Relaxed structures from a DFT study of Au on Cd's site in CdS (F-43m)

They can include metastable forms and reference structures, such as a clean host or a free molecule. Learned potentials proposed many of the starting structures, and made any amorphous part.

A periodic cell (1 Au, 26 Cd and 27 S atoms, charge -1), relaxed in DD-RSH-CAM:
54
Lattice="-8.8163 0 8.8163 0 8.8163 8.8163 -8.8163 8.8163 0" pbc="T T T"
Cd -2.942 5.835 2.929
Cd -5.879 8.7 2.948
Cd -8.829 11.749 2.971
S -4.421 4.372 4.407
S -7.373 7.276 4.417
S -10.306 10.25 4.406
Cd -5.907 5.824 5.888
Cd -2.966 8.701 5.861
Cd -8.828 8.793 5.861
Cd -11.756 11.736 5.88
Cd -5.872 11.717 5.853
S -10.298 7.31 7.337
S -13.226 10.249 7.329
S -7.351 10.247 7.336
S -10.285 13.197 7.339
S -7.369 4.354 7.354
S -4.434 7.274 7.356
Au -8.852 0.959 8.829
Cd -8.829 5.851 8.813
Cd -11.774 8.792 8.809
Cd -5.877 8.792 8.809
Cd -14.674 11.732 8.813
Cd -8.821 11.741 8.807
Cd -2.99 11.754 8.808
Cd -11.684 14.722 8.867
S -10.235 16.223 10.215
S -10.293 4.366 10.278
S -13.22 7.281 10.267
S -7.352 7.311 10.282
S -10.289 10.244 10.277
S -4.424 10.254 10.289
S -13.199 13.207 10.28
S -7.353 13.201 10.271
S -16.052 10.34 10.415
Cd -5.899 11.738 11.739
Cd -8.886 14.726 11.664
Cd -11.719 17.56 11.697
Cd -8.824 8.792 11.76
Cd -11.775 11.714 11.754
Cd -14.686 14.659 11.752
S -10.279 7.281 13.209
S -13.232 10.205 13.215
S -7.342 10.251 13.213
S -16.16 13.216 13.247
S -10.299 13.209 13.179
S -13.226 16.138 13.205
Cd -8.83 11.739 14.651
Cd -11.771 14.663 14.665
Cd -14.73 17.553 14.714
Cd -17.572 14.729 14.763
S -10.433 10.348 16.028
S -13.264 13.219 16.14
S -16.217 16.227 16.202
Cd -14.777 14.731 17.556

A periodic cell (1 Au, 26 Cd and 27 S atoms, net moment 1 μB), relaxed in DD-RSH-CAM:
54
Lattice="-8.8163 0 8.8163 0 8.8163 8.8163 -8.8163 8.8163 0" pbc="T T T"
Cd -2.955 0.062 2.936
Cd -2.934 5.805 2.919
Cd -8.796 5.948 2.861
Cd -5.81 8.694 2.978
Cd -8.811 11.757 2.99
S -4.426 4.372 4.413
S -7.348 7.303 4.44
S -10.297 10.288 4.439
Cd -2.988 8.698 5.797
Cd -5.915 5.797 5.903
Cd -8.825 8.808 5.883
Cd -11.773 11.759 5.912
S -10.285 7.309 7.333
S -4.451 7.308 7.334
S -13.233 10.243 7.344
S -7.348 10.279 7.331
S -10.271 13.232 7.336
S -7.385 4.316 7.366
Cd -8.835 5.844 8.812
Cd -2.879 5.945 8.777
Cd -11.763 8.784 8.807
Cd -5.902 8.808 8.806
Cd -14.689 11.701 8.824
Cd -8.822 11.756 8.807
Cd -3.003 11.757 8.791
Au -8.985 0.553 8.971
S -13.185 13.231 10.235
S -10.214 16.358 10.195
S -10.282 4.33 10.268
S -13.205 7.271 10.265
S -7.354 7.309 10.265
S -10.28 10.251 10.263
S -4.452 10.288 10.277
S -7.351 13.234 10.258
S -16.124 10.209 10.407
Cd -8.826 8.784 11.744
Cd -11.737 11.751 11.717
Cd -14.671 14.684 11.725
Cd -5.925 11.761 11.753
S -10.278 7.271 13.192
S -7.359 10.246 13.213
S -13.204 10.262 13.19
S -16.137 13.23 13.219
S -10.254 13.235 13.163
S -13.204 16.16 13.183
Cd -11.748 14.684 14.648
Cd -14.683 11.736 14.667
Cd -8.846 11.706 14.662
Cd -17.56 14.738 14.732
Cd -14.726 17.567 14.704
S -10.418 10.214 16.108
S -13.235 13.23 16.122
S -16.214 16.235 16.199
Cd -14.748 14.738 17.544

A periodic cell (1 Au, 26 Cd and 27 S atoms, charge +1, net moment 2 μB), relaxed in DD-RSH-CAM with forces of up to 0.14 eV/Å left:
54
Lattice="-8.8163 0 8.8163 0 8.8163 8.8163 -8.8163 8.8163 0" pbc="T T T"
Cd -5.875 5.905 0.036
Cd -5.882 2.962 2.932
Cd -2.918 5.826 2.92
Cd -8.777 5.903 2.947
Cd -2.952 0.068 2.956
Cd -5.812 8.742 3.007
Cd -8.816 11.736 2.955
S -4.405 4.395 4.411
S -7.336 7.328 4.45
S -10.276 10.281 4.432
Cd -3.003 8.755 5.811
Cd -5.862 0.067 5.861
Cd -2.93 2.964 5.888
Cd -5.892 5.826 5.902
Cd -11.746 5.884 5.886
Cd -0.037 5.907 5.873
Cd -8.812 8.815 5.901
Cd -5.889 11.762 5.886
S -4.437 7.334 7.343
S -7.367 4.346 7.368
S -10.279 7.332 7.354
S -13.204 10.28 7.356
S -7.348 10.288 7.35
S -10.272 13.241 7.36
Au -8.823 0.2 8.812
Cd -8.816 5.869 8.816
Cd -2.937 5.909 8.782
Cd -11.733 8.815 8.82
Cd -5.898 8.817 8.813
Cd -14.681 11.733 8.818
Cd -2.957 11.739 8.807
Cd -8.814 11.757 8.818
S -10.199 16.268 10.216
S -10.264 4.346 10.264
S -13.188 7.329 10.294
S -7.352 7.335 10.279
S -16.131 10.157 10.325
S -10.282 10.288 10.283
S -4.424 10.281 10.279
S -13.212 13.238 10.279
S -7.354 13.239 10.278
Cd -5.888 5.885 11.744
Cd -8.82 8.817 11.732
Cd -11.745 11.762 11.743
S -10.292 7.333 13.191
S -13.227 10.308 13.221
S -7.353 10.281 13.205
S -16.168 13.239 13.237
S -10.283 13.241 13.209
S -13.224 16.169 13.224
Cd -8.823 11.74 14.673
S -10.323 10.176 16.12
S -13.24 13.241 16.167
S -16.239 16.269 16.244

A periodic cell (27 Cd and 27 S atoms), relaxed in HSE06:
54
Lattice="-8.8163 0 8.8163 0 8.8163 8.8163 -8.8163 8.8163 0" pbc="T T T"
Cd -11.751 8.818 2.943
S -4.415 4.402 4.402
S -7.355 7.34 4.401
S -10.287 10.286 4.407
Cd -2.962 8.801 5.847
Cd -2.944 2.95 5.875
Cd -11.75 5.874 5.885
Cd -5.894 5.878 5.872
Cd -14.692 8.818 5.887
Cd -8.823 8.818 5.872
Cd -5.891 11.751 5.866
S -7.356 4.396 7.343
S -4.42 7.335 7.343
S -13.225 10.286 7.349
S -7.349 10.277 7.347
S -10.288 13.223 7.347
S -10.283 7.341 7.352
Cd -5.885 2.946 8.817
Cd -8.812 5.881 8.823
Cd -2.95 5.885 8.811
Cd -11.759 8.82 8.815
Cd -5.876 8.818 8.815
Cd -0.014 8.801 8.801
Cd -2.943 11.738 8.799
Cd -8.822 11.757 8.81
Cd -5.886 14.685 8.806
S -10.297 4.39 10.268
S -13.234 7.338 10.276
S -7.344 7.336 10.289
S -16.185 10.273 10.265
S -10.284 10.277 10.287
S -4.404 10.275 10.284
S -13.232 13.218 10.283
S -7.347 13.211 10.285
S -10.294 16.153 10.282
Cd -8.824 2.943 11.742
Cd -11.763 5.872 11.733
Cd -14.713 8.82 11.732
Cd -11.76 11.756 11.746
Cd -8.819 14.69 11.748
Cd -8.816 8.819 11.759
Cd -5.879 11.751 11.756
Cd -14.69 14.699 11.764
S -10.292 7.331 13.207
S -13.237 10.278 13.209
S -7.348 10.274 13.23
S -16.171 13.214 13.214
S -10.294 13.216 13.218
S -13.218 16.157 13.233
Cd -8.827 5.879 14.68
Cd -8.827 11.747 14.693
S -10.303 10.251 16.143
S -13.23 13.208 16.151
S -16.172 16.149 16.152

A periodic cell (27 Cd and 27 S atoms), relaxed in DD-RSH-CAM:
54
Lattice="-8.8163 0 8.8163 0 8.8163 8.8163 -8.8163 8.8163 0" pbc="T T T"
Cd -11.752 8.816 2.943
S -4.414 4.402 4.4
S -7.355 7.34 4.4
S -10.287 10.287 4.405
Cd -2.969 8.796 5.837
Cd -2.944 2.95 5.873
Cd -11.749 5.872 5.884
Cd -5.893 5.876 5.87
Cd -14.69 8.817 5.887
Cd -8.823 8.817 5.87
Cd -5.894 11.75 5.863
S -7.353 4.396 7.342
S -4.42 7.336 7.341
S -13.224 10.286 7.348
S -7.35 10.277 7.346
S -10.288 13.225 7.345
S -10.281 7.34 7.351
Cd -5.884 2.943 8.818
Cd -8.81 5.879 8.821
Cd -2.95 5.886 8.808
Cd -11.757 8.818 8.813
Cd -5.877 8.818 8.813
Cd -0.013 8.797 8.799
Cd -2.944 11.734 8.795
Cd -8.823 11.757 8.807
Cd -5.887 14.682 8.804
S -10.297 4.387 10.266
S -13.232 7.336 10.272
S -7.345 7.337 10.286
S -16.184 10.27 10.263
S -10.283 10.278 10.284
S -4.404 10.275 10.282
S -13.231 13.22 10.282
S -7.348 13.21 10.283
S -10.294 16.154 10.281
Cd -8.822 2.939 11.739
Cd -11.762 5.868 11.729
Cd -14.711 8.816 11.729
Cd -11.758 11.756 11.742
Cd -8.818 14.689 11.746
Cd -8.814 8.818 11.757
Cd -5.879 11.75 11.755
Cd -14.69 14.699 11.763
S -10.292 7.33 13.203
S -13.24 10.28 13.203
S -7.346 10.273 13.229
S -16.172 13.215 13.211
S -10.294 13.216 13.217
S -13.217 16.155 13.233
Cd -8.828 5.879 14.676
Cd -8.827 11.744 14.691
S -10.302 10.247 16.141
S -13.229 13.205 16.146
S -16.172 16.149 16.149
